Calculated properties

[DFT (PBEsol)] RuIr (P-6m2), (11-20) facet, film thickness 8.1 Å: workfunction = 4.85 eV
[DFT (r2SCAN)] IrPtGeSi (Pmn2_1), (100) facet, film thickness 7.2 Å: workfunction = 4.91 eV
[DFT (PBE)] SrGa2In2 (Imm2), (010) facet, film thickness 4.9 Å: workfunction = 3.82 eV
[PW91] HfMoN2 (P-6m2), (11-20) surface, 7.2 Å film: workfunction = 2.70 eV
[DFT (LDA)] β-NiAl, (110) facet, film thickness 14.3 Å: workfunction = 4.87 eV; vs experiment: work function 4.8 eV (single crystal, (110) face)
[DFT (PBE)] GaSb (I-4m2), (100) facet, film thickness 13.9 Å: workfunction = 4.20 eV; vs experiment: GaSb (F-43m): work function 4 eV (single crystal, (100) face, p-type)
[DFT (PBE)] ReTe2 (Pa-3), (001) facet, film thickness 13.1 Å: workfunction = 4.60 eV
[DFT (PBE)] hexagonal close-packed Lu, (0001) facet, film thickness 16.4 Å: workfunction = 3.35 eV; vs experiment: Lu (P63/mmc): work function 3.3 eV (experimental value quoted from Michaelson's 1977 compilation)
[DFT (PBE)] Zr3CN2 (Immm), (001) surface, 9.8 Å film: workfunction = 2.56 eV
[DFT (PBE)] PtPdSi2 (Pmn2_1), (100) facet, film thickness 3.5 Å: workfunction = 4.84 eV
[DFT (PBE)] fcc Ir (Fm-3m), (110) surface, 8.2 Å film: workfunction = 4.98 eV; vs experiment: work function 5.42 eV (fcc, single crystal, (110) face, field emission retarding potential)
[DFT (PBEsol)] VGe2Sb (R3m), (11-20) surface, 5.5 Å film: workfunction = 4.27 eV
[DFT (PBE)] TiW (Cmmm), (010) facet, film thickness 6.8 Å: workfunction = 4.66 eV
[DFT (r2SCAN)] anti-ThCr2Si2-type La2BiO2, (100) facet, film thickness 6.1 Å: workfunction = 2.76 eV
[DFT (PBEsol)] rock salt HfN, (001) facet, film thickness 11.2 Å: workfunction = 2.35 eV; vs experiment: HfN (Fm-3m): work function 3.7 eV
[DFT (r2SCAN)] rock salt NbC, (001) facet, film thickness 13.3 Å: workfunction = 3.63 eV; vs experiment: NbC (Fm-3m): work function 4.02 eV (298 K)
[PW91] NbSSe (P6_3mc), two-dimensional crystal, 1 monolayer (remark: doubtful): workfunction = 5.87 eV
[DFT (PBE)] Ni2GeSi (Pmc21), (010) surface, 16.9 Å film: workfunction = 4.46 eV
[DFT (PBE)] Ti2O, (10-11) slab, ca. 11 Å thick, outermost titanium exchanged for silver: workfunction = 4.29 eV
[DFT (LDA)] B1 TiC, (110) facet, film thickness 7.7 Å: workfunction = 4.42 eV; vs experiment: work function 3.7 eV ((110) face)
[DFT (PBEsol)] Pd2SnGe (Pmn21), (100) surface, 5.3 Å film: workfunction = 4.39 eV
[DFT (LDA)] TiNbC2 (R-3m), (11-20) facet, film thickness 4.6 Å: workfunction = 4.27 eV
[DFT (LDA)] PtO (P4_2/mmc), (101) facet, film thickness 10.7 Å: workfunction = 6.00 eV
[DFT (PBE)] η-AuSn4 (Ccce), (001) facet, film thickness 6.7 Å: workfunction = 3.98 eV
[DFT (PBEsol)] ordered GaP0.4As0.4Sb0.2 (Imm2), (100) facet, film thickness 6.0 Å: workfunction = 4.73 eV
[DFT (PBEsol)] AgAl5 (C2/m), (100) facet, film thickness 7.1 Å: workfunction = 4.10 eV
[DFT (LDA)] AuPdSn2 (P-3m1), (11-20) facet, film thickness 4.2 Å: workfunction = 4.52 eV
[DFT (PBEsol)] RuPt4, (001) slab, thickness ≈ 14 Å, indexed as {110} in the underlying cubic cell, Pd substituted for the outermost Pt: workfunction = 4.64 eV
[DFT (r2SCAN)] hexagonal close-packed Ni, (10-10) facet, film thickness 12.9 Å: workfunction = 4.75 eV; vs experiment: Ni (Fm-3m): work function 5.01 eV (outgassed surface, photoelectric threshold)
[rev-vdW-DF2] AgIn, (100) film, about 7 Å thick (on the ordered crystal's own axes), with Sn for the outermost In (remark: doubtful: this method may have relaxed the cell to another structure than the given one): workfunction = 4.14 eV
[DFT (PBEsol)] AuCu, (110) film, about 10 Å thick, with Ir for the outermost Au: workfunction = 5.37 eV
[DFT (LDA)] Fe3NiB2 (Fmm2), (110) facet, film thickness 5.3 Å: workfunction = 4.92 eV